formula & symmetry & system & method & remark & result & experimental value \\
\hline
MgCu2SiS4 & Pmn21 & Pd substituting for Si, 1 in 4 & DD-r2SCANH & - & calculated widest gap near the Fermi level 1.960 eV; calculated gap between filled and empty levels 0.948 eV & undoped MgCu2SiS4 (Pmn21): band gap 3.2 eV (powder, UV/Vis/NIR diffuse reflectance) \\
In$_2$Ga$_4$P$_5$Sb & Cm, monoclinic & neutral vacancy on the gallium sublattice (site 2 of 4), 36-atom supercell & HSE06 & doubtful: a missing or small moment may come from starting with too little spin, or none & calculated widest gap near the Fermi level 1.309 eV & - \\
MgTiF$_6$ & R$\bar{3}$, rhombohedral & - & HSE06 & - & calculated widest gap near the Fermi level 6.868 eV; calculated gap between filled and empty levels 6.868 eV & - \\
Zn$_6$SSe$_5$ & Pmm2, orthorhombic & cadmium atom occupying a zinc lattice site (site 3 of 4), sublattice concentration 1/24 & HISS & - & calculated widest gap near the Fermi level 2.865 eV; calculated gap between filled and empty levels 2.865 eV & - \\
N$_5$S$_5$Cl & C2/c, monoclinic & arsenic atom occupying a nitrogen lattice site (site 1 of 3), sublattice concentration 1/20 & r2SCAN+D3(BJ)-ATM & - & calculated widest gap near the Fermi level 1.483 eV; calculated gap between filled and empty levels 1.483 eV & - \\
FrNbOBr4 & C2 & - & DSH & - & calculated widest gap near the Fermi level 4.119 eV; calculated gap between filled and empty levels 4.119 eV & - \\
Tl$_2$Hg$_3$Se$_4$ & C2/c, monoclinic & sulfur atom occupying a selenium lattice site (site 1 of 2), sublattice concentration 1/16 & HSE06 & - & calculated widest gap near the Fermi level 2.042 eV; calculated gap between filled and empty levels 2.042 eV & undoped Tl2Hg3Se4 (C2/c): optical gap 1.57 eV (at an unstated temperature) \\
Ga$_4$Al$_4$AsSb$_7$ & Cm, monoclinic & - & AM05 & - & calculated widest gap near the Fermi level 0.362 eV; calculated gap between filled and empty levels 0.362 eV & - \\
ferroelectric orthorhombic HfO$_2$ & - & lead atom occupying a hafnium lattice site, 25% Pb doping & rev-vdW-DF2 & - & calculated widest gap near the Fermi level 2.045 eV; calculated gap between filled and empty levels 2.045 eV & undoped HfO2 (phase not stated): band gap 5.8 eV \\
Mg$_6$CdZnO$_8$ & Cmmm, orthorhombic & antimony atom occupying a magnesium lattice site (site 2 of 2), sublattice concentration 1/12 & PBEsol+U & - & calculated widest gap near the Fermi level 1.104 eV; calculated gap between filled and empty levels 0.000 eV & - \\
Cs$_2$Te$_3$ & Immm, orthorhombic & selenium atom occupying a tellurium lattice site (4-fold site), sublattice concentration 1/21 & HSE06 & doubtful: the cells may differ in a second way, such as a distortion that only some of them made, so their differences needn't come from the stated change & calculated widest gap near the Fermi level 1.401 eV; calculated gap between filled and empty levels 1.401 eV & - \\
Ca3MnN3 & Cmcm & O substituting for N (5-fold site), 1 in 12 & HSE06 & - & calculated widest gap near the Fermi level 1.195 eV; calculated gap between filled and empty levels 1.195 eV; net spin moment of the cell 1 μB; largest spin moment on one atom 2.676 μB & - \\